DFT results

In₅P₂As₃ (R3m) | GFN1-xTB (tight binding) | bulk modulus: 59 GPa
MoS2, sheet | PET-OMAD-S (machine-learned potential) (remark: without LO-TO splitting) | highest zone-center phonon frequency: 462 cm⁻¹
L10 FeNi (P4/mmm) | EAM (force field) | volume: 11.3 Å³ per atom [observed: volume 11.49 Å³/atom (diffraction)]
WMoO₆ (P4mm), +2.25% (001) biaxial strain | r²SCAN | lattice constant a: 5.416 Å | lattice constant c: 3.935 Å | density: 5.407 g/cm³ | mean distance to the nearest neighbour: 1.834 Å | shortest distance from O to its first shell of neighbours: 1.714 Å | longest distance from O to its first shell of neighbours: 1.931 Å
ZnFe₂LiAs₂ (Pmma) | GGA-PBEsol | density of states within about 0.4 eV of the Fermi level: 0.593 states/eV per atom
tungsten diselenide, nanosheet, biaxially strained in plane by +2% | HSE | calculated smallest direct gap: 1.887 eV
InCuAg₂ (P3m1), -0.75% (0001) biaxial strain | GGA-PBEsol | energy relative to the unstrained cell: 0.796 meV/atom | mean in-plane stress, positive in tension: -0.960 GPa
wurtzite aluminium phosphide, uniaxial strain ∥ [112̄0]: +1% | GGA-PBEsol | lowest optical phonon at the zone centre (negative if imaginary): 98.81 cm⁻¹ | mean electronic relative permittivity: 8.396 [observed: unstrained AlP (zincblende, F-43m): electronic permittivity 7.6 (300 K)]
SnSi₂Ge₃ (I4̄m2), +2% (001) biaxial strain | PET-OMat-S (machine-learned potential) | volume: 24.9 Å³ per atom
InScY₆N₈ (P2/m), (001) in-plane biaxial strain of +1%, no out-of-plane cell relaxation | PBE+rVV10L | mean electron effective mass: 0.24 electron masses
LaYAl2O6 (P4/mmm) | r²SCAN (remark: doubtful) | hole mass (harmonic mean over directions): 0.874 m_e
NiPt₇Ge₃Si₅ (Pm) | MACE-MPA-0 (machine-learned potential) | shear modulus (Hill average): 58.72 GPa | Young's modulus (Hill average): 158.0 GPa | Poisson's ratio (Hill average): 0.345 | longitudinal speed of sound in a polycrystal: 4.556 km/s | transverse speed of sound in a polycrystal: 2.215 km/s | elastic Debye temperature: 297.4 K
MoTi₂N₃ (P3̄m1) | GGA-PBEsol | volume: 9.5 Å³ per atom
ReWS₄ (Cm), +3% (100) biaxial strain | r²SCAN+D3(BJ) | longest distance from W to its first shell of neighbours: 2.449 Å | strain normal to the (100) plane: -2.234 %
alpha-calcium fluoride, uniaxial strain ∥ [001]: -0.5% | GW (G₀W₀@PBE) | calculated smallest direct gap: 10.70 eV [observed: unstrained CaF2 (Fm-3m): smallest direct gap 12.1 eV (far-UV reflectance)]
spinel nickel germanate, +1.5% (001) biaxial strain | mBJ | net magnetic moment: 0.57 μB per atom
CrPdO₂ (C2/m) | GGA-PBEsol (remark: doubtful: it includes the strain energy of another functional's geometry) | formation energy: -1.47 eV per atom
chalcopyrite magnesium silicon nitride (I4̄2d) | revPBE+D3 | lowest optical phonon at the zone centre (negative if imaginary): 300.2 cm⁻¹
titanium arsenide (P6₃/mmc), +2% (0001) biaxial strain | PET-OMat-S (machine-learned potential) | energy relative to the unstrained cell: 7.052 meV/atom | mean in-plane stress, positive in tension: 3.238 GPa
RuRb₄S₄ (P4̄3m) | PET-OMat-S (machine-learned potential) | longitudinal speed of sound in a polycrystal: 2.436 km/s | transverse speed of sound in a polycrystal: 1.392 km/s | elastic Debye temperature: 141.8 K
GaCuSeTe (I2₁2₁2₁) | GGA-PBEsol | calculated smallest direct gap: 0.221 eV [observed: GaCuSeTe (I-42d): band gap 1.5 eV (film, optical transmittance and reflectance)]
HfTiN2 (P-6m2) | GGA-PBEsol (remark: doubtful: it includes the strain energy of another functional's geometry) | formation energy: -2.06 eV per atom
K2BiNbO6 (Fm-3m) | MACE-MPA-0 (machine-learned potential) | longitudinal speed of sound in a polycrystal: 6.545 km/s | transverse speed of sound in a polycrystal: 3.929 km/s | elastic Debye temperature: 531.9 K
silicon dioxide (I4₁/amd), uniaxial strain ∥ [100]: -2.4% | SevenNet-0+D3(BJ) (machine-learned potential) | lowest optical phonon at the zone centre (negative if imaginary): 302.0 cm⁻¹
NbSSe, sheet, +1% biaxial strain in its plane | r²SCAN (remark: doubtful) | work function: 6.00 eV
Hg₅S₃Se₂ (R3m), -1% (0001) biaxial strain | GGA-PBEsol | lattice constant a: 4.187 Å | lattice constant c: 52.40 Å | density: 7.871 g/cm³ | mean distance to the nearest neighbour: 2.568 Å | shortest distance from Se to its first shell of neighbours: 2.628 Å | longest distance from Se to its first shell of neighbours: 2.651 Å
tetragonal tungsten disilicide | LAK | volume: 13.5 Å³ per atom [observed: volume 13.48 Å³/atom (diffraction)]
Rb₄Br₃Cl (Im3̄m) | DFT-LDA | mean electron effective mass: 0.31 electron masses
Ga₃AsP₂O₁₂ (C2), -0.8% (001) biaxial strain | GGA-PBEsol (remark: doubtful) | hole mass (harmonic mean over directions): 3.447 m_e
MnRbAsO₄ (Pnma) | PBE+U | volume: 20.3 Å³ per atom
Pb₂SbVO₆ (P4/mmm) | HSE | net magnetic moment: 0.19 μB per atom
In3Al2P5 (R3m), +1.6% uniaxial strain along [0001] | GGA-PBEsol | energy relative to the unstrained cell: 2.243 meV/atom | uniaxial stress, positive in tension: 1.950 GPa